Ta2Zn3Al14Si (space group P4/mmm, #123) by r2SCAN -> bulk modulus B 106 GPa
PbBe15O16 (space group P3, #143) by r2SCAN -> formation energy per atom -2.8 eV per atom
ScSbSe3 (space group Pnma), carriers: electrons by HSE06 -> minimum vertical separation between the two lowest conduction bands near the CBM (HSE06, up to 5 eV) 0.18 eV, limited electron density-of-states effective mass (HSE06) 0.71 m₀
AcHO (space group F-43m, #216), temperature: 300 by r2SCAN -> lattice thermal conductivity along the most conductive direction at 300 K (BTE, r2SCAN) 22.64 W m-1 K-1, Tr(κ_L)/3 of the isotopically pure material at 300 K (BTE, r2SCAN functional) 22.64 W m-1 K-1, four-phonon contribution to the total scattering rate of heat-carrying phonons at 300 K (BTE, r2SCAN) 6.1 %, phonon MFP at 50% of cumulative κ_L at 300 K from the Boltzmann transport equation with r2SCAN 264.3 nm, r2SCAN-BTE κ_l ∥ a at 300 K 22.64 W m-1 K-1, lattice thermal cond. κ_latt ∥ b (T = 300 K, r2SCAN, Boltzmann eq.) 22.64 W m-1 K-1
Na3IrB (space group P4/nmm, #129) by r2SCAN -> formation energy per atom -0.2 eV per atom
wurtzite-derived MgGeN2 by HSE06 -> computed bandgap 4.1 eV [expt.: MgGeN2 (Pna21): band gap = 4.28 eV (film, optical transmittance)]
rock-salt BaO (space group Fm-3m), wavelength: 248, thickness: 2000, diameter: 80, bias: 5, gap: HSE06, bands: semilocal, permittivity: 34 by a photodiode's simulation (drift-diffusion from r2SCAN and HSE06, with an input set by hand) (remark: with an input set by hand) -> photodiode cut-off frequency 2.01 GHz, QE (λ = 248 nm) 100 %, bandwidth-efficiency product 2.01 GHz, J_sat 429.5 A/cm²
Ga3AlGeTe4 (space group P1, #1) by r2SCANh -> static dielectric constant 12
Ni3Ga4 (space group Ia-3d, #230) by r2SCAN -> volume per atom 13 Å³ per atom [expt.: volume = 13.27 Å³/atom (diffraction)]
FeGa2Al (space group P42/mnm, #136) by r2SCAN -> formation energy per atom -0.1 eV per atom
Sr5Ge2N6(110) surface (space group C2/c, #15) by r2SCAN -> surface formation energy 0.9 J m-2
K4Sn2Sb2BrCl(10-14) surface (space group R3m, #160) by r2SCAN+rVV10 (remark: may be polar) -> surface formation energy 0.5 J m-2
SrCo2Al9 (space group I41/amd, #141) by r2SCAN -> shear modulus 62 GPa, elastic modulus 154 GPa
GaGeCN (space group R3m, #160), temperature: 300 by r2SCAN -> lattice thermal conductivity along the most conductive direction at 300 K (BTE, r2SCAN) 158.29 W m-1 K-1, Tr(κ_L)/3 of the isotopically pure material at 300 K (BTE, r2SCAN functional) 230.46 W m-1 K-1, four-phonon contribution to the total scattering rate of heat-carrying phonons at 300 K (BTE, r2SCAN) 3.0 %, phonon MFP at 50% of cumulative κ_L at 300 K from the Boltzmann transport equation with r2SCAN 255.5 nm, r2SCAN-BTE κ_l ∥ a at 300 K 158.29 W m-1 K-1, lattice thermal cond. κ_latt ∥ b (T = 300 K, r2SCAN, Boltzmann eq.) 158.29 W m-1 K-1
Co4Cr2O9(001) surface (space group Pbcn, #60) by r2SCAN -> surface formation energy 1.9 J m-2
V2Mn5Co2Al3 (space group I4mm), (116) surface by r2SCAN -> surface formation energy 2.2 J m-2
Rb3KLi2Fe2F12 (space group Pn-3m, #224) by r2SCAN (remark: the magnetic order is undecided) -> magnetic moment 0.0 μB/atom
BaMg(TeO3)2 (space group Pnma, #62) by r2SCAN -> formation energy per atom -2.0 eV per atom
Y3Bi2Te (space group Immm, #71) by r2SCAN+rVV10 -> formation energy per atom -1.3 eV per atom
Sc3Se4 (space group C2/m) by r2SCAN+rVV10 -> shear modulus 44 GPa, elastic modulus 106 GPa
rock-salt CdO by HSE06 -> formation energy per atom -1.0 eV per atom [expt.: formation enthalpy = -61.7 kcal/mol (monteponite, 298 K)]
willemite-II Si3N4 by r2SCAN+rVV10 -> computed bandgap 4.7 eV [expt.: Si3N4 (amorphous): band gap = 5.0 eV (approximate value)]
Sc5MgB4N4 (space group R-3m, #166) by r2SCAN -> theoretical density 3.81 g cm⁻³, energy above the convex hull of competing phases 79 meV/atom, E_coh per atom 6.11 eV per atom, DOS(E_F) 0.08 per eV per atom
Tl8CaO5 (space group R-3m), carriers: both by HSE06 with spin-orbit coupling where it matters, averaged at 300 K -> average hole effective mass (HSE06) 0.97 m₀
Sc6WO12 (space group R-3, #148) by HSE06 -> computed bandgap 4.7 eV
InBi (space group P-6m2, #187) by PBEsol -> theoretical density 8.57 g cm⁻³, energy above the convex hull of competing phases 101 meV/atom, DOS(E_F) 0.54 per eV per atom
Cs3NaCuSiAs3(20-21) surface (space group P-6, #174) by r2SCAN+rVV10 -> surface formation energy 0.5 J m-2
Cd8Te7Se (space group F-43m) by derived from AMSET without the carriers' screening of phonons (r2SCAN's bands fitted to HSE06's, with spin-orbit coupling), and from the phonons' Boltzmann equation (r2SCAN+rVV10) -> maximum p-type thermoelectric figure of merit at 300 K (calculated κ_L) 0.05
Gd2W2O9(10-2) surface (space group P21/c, #14) by r2SCAN -> ionization energy 8.7 eV
WSi2 (space group P6222, #180), no spin by r2SCAN -> computed bandgap 0.0 eV [expt.: WSi2 (hexagonal, P6222): band gap = 0.4 eV (film, thermal gap from intrinsic region above 800 K, metastable phase, sheet resistivity vs temperature)]
Sr4HgSi (space group P21/m, #11) by r2SCAN -> theoretical density 4.49 g cm⁻³, energy above the convex hull of competing phases 27 meV/atom, E_coh per atom 2.46 eV per atom, DOS(E_F) 0.47 per eV per atom
CuAlSi2As4 (space group Pc) by r2SCAN -> theoretical density 4.40 g cm⁻³, energy above the convex hull of competing phases 11 meV/atom, E_coh per atom 3.77 eV per atom